First-principles data

- Cu$_2$MgP$_2$O$_8$ (space group P$\bar{1}$): r2SCAN+U compression modulus 113 GPa
- MoB (space group I4$_1$/amd): G0W0 from r2SCAN hot-electron lifetime at 2 eV (G0W0) 6.2 fs, hot-electron inelastic mean free path at 2 eV calculated with G0W0 2.1 nm, hot-electron inelastic mean free path at 5 eV calculated with G0W0 0.9 nm, quasihole lifetime at 2 eV from one-shot GW 10.9 fs, hole λ$_{inel}$ (2 eV, G₀W₀) 5.2 nm
- BiRhMg (space group Pnma): r2SCAN+rVV10 density 8.95 g cm⁻³, energy of cohesion 3.63 eV per atom, density of states at the Fermi level 0.52 per eV per atom
- YNi2Ga2 (space group P4/nmm): G0W0 from r2SCAN hot-electron lifetime at 2 eV (G0W0) 5.5 fs, hot-electron inelastic mean free path at 2 eV calculated with G0W0 3.28 nm, hot-electron inelastic mean free path at 5 eV calculated with G0W0 0.8 nm, quasihole lifetime at 2 eV from one-shot GW 4.1 fs, hole λ$_{inel}$ (2 eV, G₀W₀) 0.4 nm
- Ni3In (space group P63/mmc), (10-10) surface: DFT (r2SCAN) E$_{surf}$ 1.40 J/m²
- TiGeO4 (space group Cmmm): r2SCAN+U+rVV10 calculated minimum direct energy gap 1.86 eV
- (C$_6$H$_{16}$O$_2$N$_4$)F$_2$ (space group P2$_1$/c): HSE06+D3 magnetic moment per atom 0.00 Bohr magnetons per atom
- CsP$_3$O$_8$ (space group P$\bar{1}$): r2SCAN+rVV10 compression modulus 22 GPa
- Ba2BiSb2 (space group Immm), temperature: 700: PET-MAD corrected by r2SCAN+rVV10, by classical dynamics at 300 K linear thermal expansion coefficient at 300 K from molecular dynamics with a DFT-corrected potential 17.17 ppm/K
- Al$_5$NbTi$_2$ (space group P4/mmm): DFT (r2SCAN) compression modulus 127 GPa
- Al$_2$CTe (space group I$\bar{4}$2d): r2SCAN+rVV10 calculated minimum direct energy gap 1.04 eV
- HgCa$_2$Se$_3$ (space group Cc): r2SCAN+rVV10 compression modulus 40 GPa
- CaSrSi(1 0 1) surface (space group Pnma): DFT (r2SCAN) E$_{surf}$ 0.75 J/m²
- BiGa$_2$As (space group I$\bar{4}$2d): Boltzmann equation in r2SCAN+rVV10 ratio of coherence conductivity κ$_c$ to total lattice thermal conductivity κ$_L$ at 300 K (BTE with the r2SCAN functional) 0.96 %, average frequency-normalised phonon linewidth at 300 K (Boltzmann transport, r2SCAN) 0.91 %
- MgCaO$_2$ (space group P$\bar{4}$m2): hybrid DFT (HSE06) optical permittivity ε$_{opt}$ 2.90, lowest zone-centre optical mode frequency 222 cm⁻¹, maximum zone-center phonon frequency with LO-TO splitting 636 cm⁻¹
- ScZrN2 (space group R-3m), spin-orbit: if heavy: DFT (r2SCAN) r2SCAN resistivity of a square wire of width 8 nm at 300 K, including any spin-orbit correction 26.3 μΩ cm
- GaTe (space group R$\bar{3}$m): HSE06+D3 mean atomic volume 28.8 A^3/atom; vs measured: GaTe (C2/m): volume = 29.94 Å³/atom (diffraction)
- Ga$_2$Ba$_3$N$_4$ (space group Pnna): hybrid DFT (HSE06) ΔH$_f$ -0.56 eV per atom
- Ag2HgSnSe4 (space group Pmn21), (010) surface: r2SCAN+rVV10 ionization potential 5.34 eV
- Ga$_2$FeMn (space group P4/mmm): r2SCAN+rVV10 calculated E$_g$ 0.00 eV
- Pd3Se8 (space group R-3): DFT (r2SCAN) avg. imaginary dielectric constant from band-to-band transitions (800–2500 nm) 21.0, average C$_{abs}$/V of a small sphere in water (λ = 700–1350 nm) 9.1 μm² per μm³, average C$_{abs}$/V of a small sphere in water (λ = 400–700 nm) 18.5 μm² per μm³
- VLi$_2$F$_6$ (space group P4$_2$/mnm): DFT (r2SCAN) (remark: without scattering by spins) a-axis lattice thermal conductivity at 300 K (r2SCAN, phonon BTE) 2.90 W/(m·K), κ$_{lat}$,b (300 K, BTE, r2SCAN) 2.90 W/(m·K), lattice thermal conductivity κ$_L$ in the c direction at 300 K from the phonon BTE with the r2SCAN functional 2.32 W/(m·K), average lattice thermal conductivity κ$_L$ at 300 K without isotope scattering (Boltzmann transport equation, r2SCAN) 2.71 W/(m·K), highest principal lattice thermal conductivity (LTC) at 300 K from an r2SCAN phonon BTE calculation 2.90 W/(m·K)
- La3B2N4 (space group Immm): DFT (r2SCAN) ΔH$_f$ -1.51 eV per atom
- TlIrSm$_4$ (space group F$\bar{4}$3m): DFT (r2SCAN) (remark: 4f moments left out) magnetic moment per atom 0.00 Bohr magnetons per atom